{"formula": "Na3SnO3(NH2)", "sg": "P-1, no. 2", "xc": "r²SCAN", "volume [Å³ per atom]": 12.7}
{"formula": "PbMg12Cd3Te16", "sg": "I-43m", "xc": "HSEsol", "volume [Å³ per atom]": 34.0}
{"formula": "TiS", "sg": "P-6m2, no. 187", "xc": "r²SCAN", "volume [Å³ per atom]": 14.9, "measured": "TiS (R-3m): volume 14.86 Å³/atom (diffraction)"}
{"formula": "V72Ge23AsN24", "sg": "Fmm2, no. 42", "case": "spin-unpolarized", "xc": "r²SCAN", "volume [Å³ per atom]": 11.8}
{"formula": "ScTi4N", "sg": "C2/c, no. 15", "xc": "r²SCAN", "volume [Å³ per atom]": 16.1}
{"formula": "Ga15CrSi16O48", "sg": "Cm, no. 8", "xc": "PBE0", "volume [Å³ per atom]": 11.4}
{"formula": "Cs3Hg2MnCl9", "sg": "R-3m, no. 166", "xc": "HSE06+D3", "volume [Å³ per atom]": 29.3}
{"formula": "Ti2PSe2", "sg": "R-3m, no. 166", "xc": "rev-vdW-DF2", "volume [Å³ per atom]": 18.9}
{"formula": "Cs2SrI4", "sg": "I4/mmm, no. 139", "xc": "r²SCAN", "volume [Å³ per atom]": 56.4}
{"formula": "PrY11In12S36", "sg": "Pm", "xc": "HSE06+D3", "volume [Å³ per atom]": 26.4}
{"formula": "AgCdGaTe3", "sg": "Cm, no. 8", "xc": "r2SCAN+rVV10", "volume [Å³ per atom]": 31.7}
{"formula": "Nb2O2(Se2O5)(SeO3)2", "sg": "Pc", "xc": "HSE06", "volume [Å³ per atom]": 14.9}
{"formula": "La3SnN", "sg": "Pm-3m", "xc": "r²SCAN", "volume [Å³ per atom]": 26.7}
{"formula": "LiAg7Ga8O16", "sg": "P1, no. 1", "xc": "r2SCANh", "volume [Å³ per atom]": 13.3}
{"formula": "W2AlB2", "sg": "P4/mbm, no. 127", "xc": "r²SCAN", "volume [Å³ per atom]": 10.8}
{"formula": "YInTe3", "sg": "Ama2, no. 40", "xc": "r2SCAN+rVV10", "volume [Å³ per atom]": 37.7}